Simulation summary

compound; space group; system; functional; remark; result; experiment
Fe2Ni; I4/mmm; at 1.5 GPa; PET-OMat-S (machine-learned potential); -; V/N 11.3 Å³/atom; -
hexagonal S₂SnTa; P6₃/mmc, No. 194; +2% biaxial strain in the (0001) plane; DFT (PBEsol); -; "density of states N(E) averaged over approximately EF ± 0.2 eV 0.289 states/eV per atom; strain energy per atom 9.348 meV atom⁻¹; avg. in-plane stress (+ = tension) 3.669 GPa"; -
tetragonal Hf₂NbO₈Ti; P-4m2, No. 115; -; DFT (PBEsol); -; maximum local spin moment 0.002 μB; -
tetragonal N₃Ti₂Zr; I4/mmm, No. 139; -3% uniaxial strain along [100]; MS2; -; density of states N(E) averaged over approximately EF ± 0.2 eV 0.364 states/eV per atom; -
tetragonal GeP₂Te₄; I-4m2, No. 119; at 3 GPa; DFT (PBEsol); -; V/N 24.2 Å³/atom; -
LaMn2Ge2C; P4/mmm; -; TPSS; doubtful: it includes the strain energy of another functional's geometry; formation energy -0.44 eV/atom; -
tetragonal HgS₂Zn; P-4m2, No. 115; -; DFT (PBEsol); -; calculated band gap 0.44 eV; -
orthorhombic KLaO₆Zr₂; Pmm2, No. 25; -; DFT (r2SCAN); doubtful; V/N 14.2 Å³/atom; -
hexagonal diamond tin; -; -; WC; -; density of states N(E) averaged over approximately EF ± 0.2 eV 0.068 states/eV per atom; -
cubic Ag₂CuSn; Fm-3m, No. 225; -; PET-OMat-S (machine-learned potential); -; V/N 18.1 Å³/atom; -
PbAl2TiO6; P4/mmm; at 5 GPa; DFT (PBE); -; volumetric change -2.545 %; -
La2MnFeO6; R-3; -1% uniaxial strain along [0001]; DFT (PBEsol); not the ground state; net magnetic moment μ 0.10 μB/atom; -
beta-silicon nitride; P6₃/m, No. 176; +0.75% uniaxial strain along [0001]; DFT (PBE); -; "unit-cell parameter a 7.650 Å; cell parameter along the c axis 2.947 Å; density 3.119 g/cm³; average nearest-neighbor distance 1.744 Å; shortest N–neighbor distance in the first coordination shell 1.742 Å; longest N–X distance (X = first-shell neighbor) 1.754 Å"; "unstrained Si3N4 (P63/m): density 3.2 g/cm³ (ceramic, hot-pressed, >95% Si3N4); unstrained Si3N4 (hexagonal, P63/m): a = 7.608, c = 2.911 Å (298 K, hexagonal form with the shorter c axis)"
tetragonal S₄TiZr; P-4m2, No. 115; at 6 GPa; DFT (PBEsol); -; "unit-cell parameter a 4.202 Å; cell parameter along the c axis 6.050 Å; density 4.154 g/cm³; average nearest-neighbor distance 2.445 Å; shortest Ti–neighbor distance in the first coordination shell 2.410 Å; longest Ti–X distance (X = first-shell neighbor) 2.410 Å"; -
filled skutterudite As₁₂Fe₄Nd; -; -; DFT (PBE); -; V/N 17.1 Å³/atom; -
trigonal Co₂MgO₃; P3m1, No. 156; -; MACE-MPA-0 (machine-learned potential); -; "G_VRH 48.46 GPa; aggregate Young's modulus Y (VRH) 130.3 GPa; elastic tensor component C11 217.4 GPa; elastic tensor component C12 123.1 GPa; elastic tensor component C13 100.1 GPa; elastic tensor component C33 188.3 GPa"; -
NaFeAs2O7; C2; -; PBE+U; -; "unit-cell parameter a 6.951 Å; lattice constant b 8.660 Å; cell parameter along the c axis 4.793 Å; β angle of the conventional unit cell 101.6 degrees"; -
trigonal Mo₃S₄Se₄W; P3m1, No. 156; +1% biaxial strain in the (0001) plane; GFN1-xTB (tight binding); doubtful: it relaxed to a cell whose proportions differ from the given one's by over 8%; "mh* (harmonic average over directions) 1.222 m_e; strain energy per atom 2.047 meV atom⁻¹; avg. in-plane stress (+ = tension) 1.748 GPa"; -
monoclinic GaIn₃Se₄; Pm, No. 6; -3.6% uniaxial strain along [100], other dimensions held; PBE+D3(BJ); -; "mh* (harmonic average over directions) 0.172 m_e; strain energy per atom 8.355 meV atom⁻¹; uniaxial stress (tension positive) -2.651 GPa"; -
Fe2PtNi5; P4/mmm; -; AM05; -; V/N 11.2 Å³/atom; -
orthorhombic Ca₃Sn₂Y₃; Pmmm, No. 47; on the lattice of Ca3La3Sn2; rSCAN; -; density of states N(E) averaged over approximately EF ± 0.2 eV 1.029 states/eV per atom; -
pyrochlore-type indium disilicate; -; at 6 GPa; DFT (PBE); -; mh* (harmonic average over directions) 1.569 m_e; -
orthorhombic hafnium silicate; Cmmm, No. 65; -; PET-OMat-S (machine-learned potential); -; bulk modulus K 240 GPa; -
theta-alumina; C2/m, No. 12; -; PBE+D3; -; calculated band gap 4.56 eV; band gap 7.4 eV (θ)
Ca3Zr3Sn2C2; P-4m2; -; PW91; -; density of states N(E) averaged over approximately EF ± 0.2 eV 0.511 states/eV per atom; -
hexagonal Cl₃RbV; P6₃/mmc, No. 194; +2.25% biaxial strain in the (0001) plane, other dimensions held; DFT (PBE); "doubtful: the run may have ended in a false, metastable or unconverged electronic or spin state; without LO-TO splitting"; highest Γ-point phonon frequency 259 cm⁻¹; -
rhombohedral S₂Te₃Zn₅; R3m, No. 160; -0.75% uniaxial strain along [1-100]; DFT (PBEsol); -; V/N 24.2 Å³/atom; -
InAlPAs; P3m1; -; GW (G₀W₀@PBE); -; calculated minimum direct energy gap 1.944 eV; -
orthorhombic Cd₂MgTe₄Zn; Aem2, No. 39; -; DFT (PBEsol); -; mh* (harmonic average over directions) 0.210 m_e; -
orthorhombic CdSSe₄; Pmn2₁, No. 31; -; DFT (PBE); -; V/N 36.2 Å³/atom; -
cubic HfO2; Fm-3m; -; SevenNet-l3i5+D3(BJ) (machine-learned potential); -; elastic-constant Debye temperature TD 485.1 K; HfO2 (P21/c): Debye temperature 484 K (polycrystal, from elastic constants, from sonic-resonance elastic moduli)
hexagonal Pb₃Pd₈Si; P-6m2, No. 187; at 12 GPa; DFT (PBEsol); -; V/N 15.6 Å³/atom; -